We ran r2SCAN on orthorhombic Ca2 Co3 Mn1 Si4 (C222, No. 21) and found that its largest atomic moment is 2.93 μB, its magnetisation is 0.00 T, its size of the spin polarisation at Fermi level is 0.0 % and its lead of parallel spins over the best other order is -24 meV per magnetic atom.
When tetragonal Ca3 Mn1 Sn1 Te2 (P4/nmm, No. 129) is calculated with r2SCAN, the largest atomic moment is 4.14 μB, the magnetisation is 0.00 T and the lead of parallel spins over the best other order is -233 meV per magnetic atom.
We ran r2SCAN on orthorhombic Np2 Pt3 Si4 (Cmcm, No. 63) and found that its largest atomic moment is 3.75 μB, its magnetisation is 0.00 T, its size of the spin polarisation at Fermi level is 0.0 % and its lead of parallel spins over the best other order is -69 meV per magnetic atom.
We ran r²SCAN+U on monoclinic Fe1 Ge1 Na1 O4 (Pc, No. 7) and found that its largest atomic moment is 3.82 μB, its magnetisation is 0.00 T and its lead of parallel spins over the best other order is -5.2 meV per magnetic atom.
When monoclinic CmHfTa3C5 (P21/m, No. 11) is calculated with r2SCAN (remark: the magnetic order is undecided), the largest atomic moment is 6.31 μB, the magnetisation is 0.00 T, the size of the spin polarisation at Fermi level is 0.0 % and the lead of parallel spins over the best other order is -4 meV per magnetic atom.
When RbMnF4 (C2/m) is calculated with r²SCAN+U, the largest atomic moment is 3.29 μB, the magnetisation is 0.49 T and the lead of parallel spins over the best other order is 0.0 meV per magnetic atom. In the lab, RbMnF4 (P21/c) shows an ordered moment of 2.97 μB (for Mn, 1.5 K, neutron powder diffraction).
When monoclinic Ba1 Gd1 Mo2 O6 (P21, No. 4) is calculated with r²SCAN+U, the largest atomic moment is 6.89 μB, the magnetisation is 0.53 T and the lead of parallel spins over the best other order is -46 meV per magnetic atom.
We ran r²SCAN+rVV10 on hexagonal Cl6 Cs1 K1 V2 (P63/mmc, No. 194) and found that its largest atomic moment is 2.41 μB, its magnetisation is 0.00 T and its lead of parallel spins over the best other order is -110 meV per magnetic atom.
We ran r2SCAN on monoclinic Co2 Li3 O6 Ru1 (C2/m, No. 12) and found that its largest atomic moment is 0.62 μB, its magnetisation is 0.00 T and its lead of parallel spins over the best other order is -4 meV per magnetic atom.
When KTi2VO6 (C2/m) is calculated with r²SCAN+rVV10 (remark: the magnetic order is undecided), the largest atomic moment is 1.43 μB, the magnetisation is 0.18 T and the lead of parallel spins over the best other order is 0.0 meV per magnetic atom.
We ran r2SCAN on rhombohedral Bi1 Li1 Ni2 O6 (R3, No. 146) and found that its largest atomic moment is 1.60 μB, its magnetisation is 0.00 T and its lead of parallel spins over the best other order is -3 meV per magnetic atom.
We ran r2SCAN on orthorhombic C1 Co4 Mn3 Si1 (Pmmm, No. 47) and found that its largest atomic moment is 3.02 μB, its magnetisation is 1.56 T, its size of the spin polarisation at Fermi level is 48 % and its lead of parallel spins over the best other order is 79 meV per magnetic atom.